Calculations on CuIn2Ni2Pd [P-6m2] with DFT (PBEsol) yield a density of states within about 0.2 eV of the Fermi level of 0.483 states/eV per atom, an elastic constant C11 of 192.6 GPa, an elastic constant C12 of 204.3 GPa, an elastic constant C13 of 58.95 GPa, an elastic constant C33 of 287.8 GPa and an elastic constant C44 of 13.61 GPa.
Calculations on Ag2Au2Ga [C2/c] with DFT (PBEsol) yield a density of states within about 0.2 eV of the Fermi level of 0.312 states/eV per atom.
In experiments on B2Cr (P6/mmm), the ordered moment is 0.5 μB (for Cr, in a cycloidal order, by neutron scattering, on a very thin sample). With DFT (r2SCAN), we obtain for AlB2-type B2Cr [P6/mmm] ((0001) in-plane biaxial strain of +1.5%) a density of states within about 0.2 eV of the Fermi level of 0.358 states/eV per atom, a mean Fermi velocity of 3.612 10⁵ m/s, a spin polarisation near the Fermi level of 61.69 % and a largest spin moment on one atom of 2.212 μB.
Calculations on AgNb3V5 [Imm2] with DFT (r2SCAN) yield a density of states within about 0.2 eV of the Fermi level of 1.004 states/eV per atom.
With mBEEF, we obtain for AgAlCuMn [F-43m] ((001) in-plane biaxial strain of -1%) a density of states within about 0.2 eV of the Fermi level of 0.343 states/eV per atom, a mean Fermi velocity of 8.050 10⁵ m/s, a spin polarisation near the Fermi level of -24.77 % and a largest spin moment on one atom of 3.966 μB.
With HISS, we obtain for As2PbSn [R3m] a density of states within about 0.2 eV of the Fermi level of 0.413 states/eV per atom and a mean Fermi velocity of 7.741 10⁵ m/s.
Calculations on HfSb4Sr2Zr [P2/m] with hybrid DFT (HSE06) yield a density of states within about 0.2 eV of the Fermi level of 0.134 states/eV per atom.
With DFT (PBEsol), we obtain for D023 InPd3 ((110) in-plane biaxial strain of -1%) a density of states within about 0.2 eV of the Fermi level of 0.496 states/eV per atom, an energy relative to the unstrained cell of 2.270 meV/atom and a mean in-plane stress, positive in tension of -2.311 GPa.
Calculations on AlCo4Nb3 [P4/mmm] with LDA (VWN) yield a density of states within about 0.2 eV of the Fermi level of 0.673 states/eV per atom.
Calculations on AlGaNi4Ti2 [P4/mmm] with AM05 (remark: doubtful: it relaxed to a cell whose proportions differ from the given one's by over 8%) yield a density of states within about 0.2 eV of the Fermi level of 0.888 states/eV per atom.
Calculations on IrMnNiV [Pmmm] (constrained to the VMnIrRh lattice) with r2SCAN+rVV10 (remark: doubtful) yield a density of states within about 0.2 eV of the Fermi level of 0.754 states/eV per atom, a mean Fermi velocity of 3.117 10⁵ m/s, a spin polarisation near the Fermi level of -60.77 %, a largest spin moment on one atom of 3.609 μB and an orbital moment of the most magnetic element of 0.014 μB.
With BEEF-vdW, we obtain for Co4Pd [I4/m] a density of states within about 0.2 eV of the Fermi level of 1.014 states/eV per atom, a spin polarisation near the Fermi level of -73.78 % and a largest spin moment on one atom of 1.713 μB.
With r2SCAN+D3(BJ), we obtain for H2Hg2O3 [P-3m1] a density of states within about 0.2 eV of the Fermi level of 0.213 states/eV per atom.
Calculations on Co2PdPt [P4/mmm] (+0.5% uniaxial strain parallel to [001]) with DFT-LDA yield a density of states within about 0.2 eV of the Fermi level of 1.153 states/eV per atom, a spin polarisation near the Fermi level of -66.08 %, a largest spin moment on one atom of 1.849 μB, a magnetocrystalline anisotropy (positive for an easy axis) of 0.478 meV/atom, a magnetocrystalline anisotropy per volume (positive for an easy axis) of 6.129 MJ/m³ and an orbital moment of the most magnetic element of 0.099 μB.
Calculations on Al4AuNi [P3m1] (constrained to the NiCuAl4 lattice) with DFT (r2SCAN) (remark: doubtful) yield a density of states within about 0.2 eV of the Fermi level of 0.281 states/eV per atom.
With DFT (r2SCAN), we obtain for Bi3Hg4K [P4/mmm] ((001) in-plane biaxial strain of -3%) (remark: doubtful) a density of states within about 0.2 eV of the Fermi level of 0.406 states/eV per atom.
Calculations on AlNi6Se2 [I4mm] (constrained to the Ni6AlTe2 lattice) with MS1 yield a density of states within about 0.2 eV of the Fermi level of 0.655 states/eV per atom.
Calculations on Zr2PdAu3Al2 [P3m1] with hybrid DFT (HSE06) yield a density of states within about 0.2 eV of the Fermi level of 0.347 states/eV per atom.
With DFT (PBEsol), we obtain for MnSn2Zr6 [P-62m] (pressurized to 6 GPa) a density of states within about 0.2 eV of the Fermi level of 1.047 states/eV per atom.
With HISS, we obtain for IrCo5Ag2 [Amm2] (+0.5% uniaxial strain along [001]) a density of states within about 0.2 eV of the Fermi level of 0.312 states/eV per atom, a spin polarisation near the Fermi level of -39.72 % and a largest spin moment on one atom of 2.099 μB.
With hybrid DFT (HSE06), we obtain for Fe3Pt2Pd5 [P4/mmm] a density of states within about 0.2 eV of the Fermi level of 0.366 states/eV per atom, a spin polarisation near the Fermi level of -39.95 % and a largest spin moment on one atom of 3.464 μB.
Calculations on ClK2N2 [C2/m] (+1.5% uniaxial strain parallel to [100]) with DFT-LDA yield a density of states within about 0.2 eV of the Fermi level of 0.485 states/eV per atom, an energy relative to the unstrained cell of 0.297 meV/atom and a uniaxial stress, positive in tension of 0.257 GPa.
Calculations on In4NPAs2 [P3m1] (at 2 GPa) with DFT (PBEsol) yield a density of states within about 0.2 eV of the Fermi level of 0.106 states/eV per atom.
With DFT (r2SCAN), we obtain for Fe5PtCoNi3 [P4mm] (+0.8% biaxial strain in the (001) plane) a density of states within about 0.2 eV of the Fermi level of 0.648 states/eV per atom, a spin polarisation near the Fermi level of -63.13 % and a largest spin moment on one atom of 3.184 μB.